Simulation summary

| formula | symmetry | case | theory | remark | result | expt. |
|---|---|---|---|---|---|---|
| zinc gallium scandium oxide (Zn$_2$GaSc$_3$O$_8$) | No. 166 | - | HSEsol | - | calculated electronic band gap 4.65 eV | - |
| hcp Li | No. 194 | - | MEAM (force field) | - | atomic volume 21.3 A^3/atom | volume = 21.34 Å³/atom (78 K, diffraction) |
| alpha-Sr2VO4 | I4/mmm | -1.5% biaxial strain in the (110) plane | PBEsol | - | calculated electronic band gap 0.00 eV | Sr2VO4 (I4/mmm): band gap = 0.2 eV (film, optical conductivity) |
| ordered GaSe$_{0.75}$S$_{0.25}$ | No. 156 | - | SevenNet-l3i5+D3(BJ) (machine-learned potential) | - | G$_{VRH}$ 14.32 GPa; VRH Young's modulus 37.92 GPa; second-order elastic constant C$_{11}$ 87.05 GPa; second-order elastic constant C$_{12}$ 38.28 GPa; second-order elastic constant C$_{13}$ 13.36 GPa; second-order elastic constant C$_{33}$ 45.55 GPa | - |
| LaPdCdCu intermetallic | No. 216 | - | PBEsol | - | atomic volume 20.1 A^3/atom | - |
| GaAlAsBi | No. 24 | - | PET-OMAD-S (machine-learned potential) | - | lowest optical phonon frequency at Γ (imaginary shown as negative) 43.41 1/cm | - |
| tetragonal SrTiO$_3$ | - | -3.6% biaxial strain in the (001) plane | PBE | doubtful | CBM effective mass 0.72 m_e | unstrained SrTiO3 (I4/mcm): electron mass = 1.5 m_e (single crystal, quantum oscillations) |
| Pd$_4$Ge$_2$Si$_3$ | No. 38 | - | r2SCAN | - | DOS near E$_F$ (about ±0.2 eV) 0.331 states/eV per atom | - |